{"compound": "RbSnBr3", "space_group": "Pm-3m", "system": "at 2 GPa", "method": "DFT-r2SCAN", "cell volume per atom [Å3/atom]": 35.9}
{"compound": "MgF2", "space_group": "Pa-3", "method": "DFT-PBE", "remark": "without LO-TO splitting", "highest optical phonon frequency at Γ [cm⁻¹]": 445, "lab value": "MgF2 (P42/mnm): highest zone-centre phonon 515 cm⁻¹ (polarized Raman scattering at room temperature)"}
{"compound": "Al5InN6", "space_group": "Cm", "system": "-1.5% uniaxial strain along [100]", "method": "PET-OMAD-S (machine-learned potential)", "E_strain [meV/atom]": 2.083, "uniaxial stress (tension positive) [GPa]": -3.956}
{"compound": "Sn2Cr", "space_group": "P6_422", "method": "DFT-HSE06", "remark": "not the ground state", "net spin moment [Bohr magnetons per atom]": 1.25}
{"compound": "MgGeO2", "space_group": "Cm", "method": "rev-vdW-DF2", "hole effective mass mh* harmonically averaged over directions [mₑ]": 1.810}
{"compound": "Al2Sn", "space_group": "P-3m1", "system": "on the lattice of GaAl2", "method": "DFT-PBEsol", "lowest zone-centre optic mode frequency (negative when imaginary) [cm⁻¹]": 62.79}
{"compound": "Nb4TaN5", "space_group": "C2/m", "method": "DFT-PBEsol", "electronic DOS in a window of about ±0.2 eV centered on the Fermi energy [states/eV per atom]": 0.406}
{"compound": "Mg3S2Te", "space_group": "P3m1", "method": "DFT-r2SCAN", "cell volume per atom [Å3/atom]": 26.0}
{"compound": "RbAu3Se2", "space_group": "P-3m1", "method": "PET-OMAD-S (machine-learned potential)", "lowest zone-centre optic mode frequency (negative when imaginary) [cm⁻¹]": 36.43}
{"compound": "AlVC2", "space_group": "P63mc", "method": "PET-OMat-S (machine-learned potential)", "heat of formation [eV per atom]": 0.12}
{"compound": "TiZrBa2O6", "space_group": "Pmm2", "system": "at 9 GPa", "method": "DFT-PBE", "cell volume per atom [Å3/atom]": 13.4}
{"compound": "Ge2Sn", "space_group": "P3m1", "method": "GFN1-xTB (tight binding)", "cell volume per atom [Å3/atom]": 26.9}